Simulation summary

Within r²SCAN+rVV10, orthorhombic In<sub>3</sub>PAs<sub>2</sub> (Imm2, No. 44) is found to have a V/N of 27.2 Å³ per atom.

orthorhombic InAl<sub>2</sub>As<sub>3</sub> (C222, No. 21) (uniaxially strained by +1.6% along [010]) was studied in MACE-MPA-0+D3(BJ) (machine-learned potential), where its V/N equals 24.6 Å³ per atom.

Within PBEsol, orthorhombic SrZrO<sub>3</sub> (Cmcm, No. 63) (-1.5% (001) biaxial strain) is found to have a V/N of 13.5 Å³ per atom. Experiment gives unstrained SrZrO3 (Pnma) a volume of 13.79 Å³/atom (diffraction).

Within PBEsol, β-Si3N4 (P63/m) (at 4 GPa, started as P63/m) is found to have a V/N of 10.3 Å³ per atom. Measurements on Si3N4 (P63/m) at ambient pressure find a volume of 10.39 Å³/atom (200 K, diffraction).

trigonal TiMoS<sub>2</sub>Se<sub>2</sub> (P3m1, No. 156) was studied in PBE+D3(BJ), where its V/N equals 19.0 Å³ per atom.

Within MACE-MPA-0 (machine-learned potential), monoclinic SnGeSi<sub>4</sub> (Cm, No. 8) (uniaxially strained by +0.8% along [100]) is found to have a V/N of 24.8 Å³ per atom.

hexagonal SnC (P6<sub>3</sub>mc, No. 186) was studied in PET-OMAD-S (machine-learned potential), where its V/N equals 15.9 Å³ per atom.

Within r2SCAN, corundum-type In<sub>2</sub>O<sub>3</sub> (R-3c, No. 167) is found to have a V/N of 12.8 Å³ per atom. Experiment gives In2O3 (R-3c) a volume of 12.61 Å³/atom (diffraction).

Within PET-OMat-S (machine-learned potential), orthorhombic PtNiGeSi (Pmn2<sub>1</sub>, No. 31) (uniaxially strained by +3% along [010]) is found to have a V/N of 14.6 Å³ per atom.

orthorhombic Na<sub>2</sub>TaNbO<sub>6</sub> (Pmm2, No. 25) was studied in PBE, where its V/N equals 12.7 Å³ per atom.

KCl was studied in WC, where its V/N equals 30.8 Å³ per atom. Measurements on it find a volume of 31.08 Å³/atom (298 K, diffraction).

monoclinic YNbO<sub>4</sub> (P2/c, No. 13) was studied in PBEsol, where its V/N equals 12.0 Å³ per atom. In experiments on YNbO4 (C2/c), the volume is 12.22 Å³/atom (diffraction).

Within PET-MAD-S 1.6 (machine-learned potential), tetragonal Sc<sub>3</sub>InN<sub>4</sub> (I4/mmm, No. 139) (-1% (001) biaxial strain) is found to have a V/N of 11.5 Å³ per atom.

SnSiO4 (C2) (+3% biaxial strain in the (100) plane) was studied in SevenNet-0 (machine-learned potential), where its V/N equals 19.3 Å³ per atom.

orthorhombic In<sub>2</sub>GaN<sub>3</sub> (Imm2, No. 44) was studied in r2SCAN, where its V/N equals 14.1 Å³ per atom.

Within PBEsol, monoclinic Y<sub>6</sub>ScGaN<sub>8</sub> (C2/m, No. 12) (uniaxially strained by -1.5% along [010]) is found to have a V/N of 13.2 Å³ per atom.